DFT results

compound	symmetry	theory	volume per atom [Å3/atom]	experiment
ZnPt(CN)6	Fm-3m, cubic	r²SCAN	21.1	-
SiBPO6	P2_12_12_1, orthorhombic	r²SCAN	11.6	-
PBrCl2	Pnma, orthorhombic	r2SCAN+D4	29.7	-
ordered K0.5Na0.5BO2	P2_1/m, monoclinic	HSE06	13.9	-
YCuBeSi2	I-4m2, tetragonal	PBE	15.2	-
KPdVF7	C2/c	r2SCAN+U	16.8	-
Ni6BeSi2	P-62m, hexagonal	PBE	10.5	-
cubic sodium selenoantimonate	-	r2SCAN+rVV10	25.6	volume 26.38 Å³/atom (diffraction)
Be4OF6	P6mm, hexagonal	r2SCAN+rVV10	10.5	-
corundum-type titanium(III) oxide	-	r2SCAN+rVV10	10.2	volume 10.53 Å³/atom (diffraction)
cryolite-type sodium hexafluoroyttrate	P2_1/c, monoclinic	r²SCAN	14.0	-
ordered Rb0.5Li0.5OsO3	P6_3/mcm, hexagonal	r²SCAN	15.6	-